Calculated properties

Within r²SCAN+rVV10, the (210) surface of galena (PbS) (Fm-3m, cubic) is found to have a γ<sub>surf</sub> of 0.44 J/m^2.

The (10-10) surface of rhombohedral Ag<sub>2</sub>Sr<sub>3</sub> (R-3, rhombohedral) was studied in DFT-r2SCAN, where its workfunction equals 2.67 eV.

double perovskite TiMnLa<sub>2</sub>O<sub>6</sub> (start: r²SCAN) was studied in spin-polarised G₀W₀@r²SCAN, where its energy separation from the CBM up to the lowest empty d state in one-shot GW on r2SCAN equals 0.00 eV.

triclinic MnW<sub>7</sub>P<sub>16</sub>O<sub>56</sub> (P-1, triclinic) was studied in DFT-HSE06, where its formation energy equals -2.15 eV/atom.

The (10-10) surface of trigonal Ti<sub>9</sub>C<sub>2</sub>O<sub>4</sub> (P-3c1, trigonal) was studied in DFT-r2SCAN, where its workfunction equals 3.26 eV.

Within r²SCAN+rVV10, the (311) surface of EuO (Fm-3m) is found to have a workfunction of 2.51 eV. When EuO (Fm-3m) is measured, the work function is 1.8 eV.

Within DFT-r2SCAN, the neutral point defect V<sub>O</sub> in monoclinic Al<sub>4</sub>Gd<sub>4</sub>O<sub>11</sub> (Pm, monoclinic) (O-rich conditions) is found to have a defect formation energy of 6.58 eV.

Within HSE06, as a correction to r²SCAN+U, the (010) surface of CaWO4 (P2/c) (against: InP) is found to have an IP_HSE06 of 8.16 eV and an electron affinity χ calculated with HSE06 of 3.20 eV.

Within DFT-r2SCAN, the (21-32) surface of hexagonal Al<sub>3</sub>Hf<sub>5</sub>C (P6<sub>3</sub>/mcm, hexagonal) is found to have a γ<sub>surf</sub> of 2.14 J/m^2.

hexagonal LaI<sub>2</sub>F (P6<sub>3</sub>/mmc, hexagonal) was studied in PBEsol ΔSCF, scaled to measurement, where its estimated lowest 4f→5d absorption energy of Ce³⁺ equals 3.72 eV.

Within DFT-HSE06, trigonal ZrSrTeO<sub>6</sub> (P312, trigonal) is found to have a calculated direct band gap of 4.66 eV.

hexagonal Sn<sub>3</sub>Ba (P6<sub>3</sub>/mmc, hexagonal) was studied in r²SCAN+rVV10, where its magnetic moment equals 0.00 μ_B/atom.